Q: What does GAM give for TlFeCl6 (R-3) (parallel spins)?
A: The largest spin moment on one atom is 3.854 μB.

Task: estimate the vdW-DF3-opt2 result for NiAs-type zirconium monotelluride (remark: doubtful: it includes the strain energy of another functional's geometry).
Answer: energy relative to the I41md structure 44.39 meV/atom

Q: What does PBE0 give for Ag2HgSiS4 (Pmn2_1) ((001) biaxial strain, ε_∥ = -4.5%, ε_⊥ = 0)?
A: The theoretical smallest direct gap is 2.579 eV and the median energy of the optical transitions is 7.572 eV.

Q: What does r2SCAN+rVV10 give for HfVSe3Te (P3m1)?
A: The volume is 25 Å³ per atom.

Q: What does WC give for LiBa4Ta3O12 (Im-3m)?
A: The theoretical smallest direct gap is 3.071 eV.

Q: What does DFT (r2SCAN) give for Ni5Sn (C2/m) (magnetic moments reversed on every other (010) plane)?
A: The density of states within about 0.4 eV of the Fermi level is 1.411 states/eV per atom, the largest spin moment on one atom is 0.000 μB and the energy relative to the ferromagnetic start is 11.60 meV per Ni atom.

Q: What does DFT (PBEsol) give for CoPtCu3Al3 (P4mm) (at the lattice parameters of CoPtNi3Al3)?
A: The elastic constant C13 is 203.2 GPa, the elastic constant C33 is 222.8 GPa, the elastic constant C44 is 146.3 GPa, the largest spin moment on one atom is 0.379 μB, the Poisson's ratio (Hill average) is 0.353 and the longitudinal speed of sound in a polycrystal is 5.749 km/s.

Q: What does r2SCAN+D3(BJ) give for arsenic monoselenide (F-43m) (external pressure of 4.5 GPa)?
A: The density of states within about 0.2 eV of the Fermi level is 0.574 states/eV per atom, the mean Fermi velocity is 7.874 10⁵ m/s and the enthalpy relative to the Cmc21 structure is 555.2 meV/atom.

Q: What does DFT (PBEsol) give for AsInS2 (R3m)?
A: The elastic constant C33 is 42.12 GPa, the elastic constant C44 is 14.46 GPa, the Poisson's ratio (Hill average) is 0.265, the longitudinal speed of sound in a polycrystal is 3.563 km/s, the transverse speed of sound in a polycrystal is 2.015 km/s and the elastic Debye temperature is 239.1 K.

Task: estimate the DFT (LDA) result for CdGeIn2O5 (P3m1).
Answer: formation energy -1.4 eV per atom

Q: What does DFT (r2SCAN) give for bixbyite nickel(III) oxide?
A: The theoretical band gap is 0.0 eV.

Q: What does rVV10 give for C6H8I4Hg2N2 (P-1) (remark: without LO-TO splitting)?
A: The highest zone-center phonon is 3066 cm⁻¹.

Task: estimate the MVS result for Cd2SnCuSe4 (Imm2).
Answer: density of states within about 0.2 eV of the Fermi level 0.315 states/eV per atom

Q: What does rev-vdW-DF2 give for hafnium tetrachloride (P2/c) ((001) biaxial strain, ε_∥ = +2%, ε_⊥ = 0)?
A: The mean distance to the nearest neighbour is 2.383 Å, the shortest distance from Cl to its first shell of neighbours is 2.314 Å and the longest distance from Cl to its first shell of neighbours is 2.660 Å.

Q: What does BEEF-vdW give for Mg2InN (R-3m)?
A: The density of states within about 0.2 eV of the Fermi level is 0.235 states/eV per atom and the mean Fermi velocity is 6.504 10⁵ m/s.

Q: What does PBEsol+DMFT give for Na2VS2F (C2/m)?
A: The largest lasting moment of a d shell in the paramagnet is 1.692 μB, the largest instantaneous moment of a d shell is 2.289 μB and the mass enhancement of the quasiparticles is 3.198.

Task: estimate the DFT (PBEsol) result for Hf2NbFe4Ge4 (Immm).
Answer: density 10.17 g/cm³, mean distance to the nearest neighbour 2.451 Å, lattice constant a 3.834 Å, lattice constant b 6.475 Å, lattice constant c 12.68 Å and mean distance from the Nb site to its 6 nearest neighbours 2.702 Å

Task: estimate the r2SCAN+SOC result for Ti7P3 (P6_3mc) (at the lattice parameters of Sc7P3).
Answer: density of states within about 0.4 eV of the Fermi level 1.197 states/eV per atom

Q: What does DFT (r2SCAN) give for rock-salt lead telluride?
A: The volume is 35 Å³ per atom.
Measurements on it find a volume of 33.36 Å³/atom (120 K, diffraction).

Task: estimate the SevenNet-0 (machine-learned potential) result for YSc2Al2N5 (R3m) (-2% (0001) biaxial strain).
Answer: volume 11 Å³ per atom

Task: estimate the DFT (PBEsol) result for FeIr9Cu2 (P4/mmm).
Answer: formation energy 0.1 eV per atom

Task: estimate the DFT (PBEsol) result for YHgPb (P63mc).
Answer: formation energy -0.4 eV per atom

Q: What does DFT (PBEsol) give for La6SbPO6 (Cm)?
A: The hole mass (harmonic mean over directions) is 0.358 m_e.

Q: What does MACE-MPA-0 (machine-learned potential) give for YZrSbO6 (P-31m)?
A: The transverse speed of sound in a polycrystal is 3.226 km/s and the elastic Debye temperature is 444.2 K.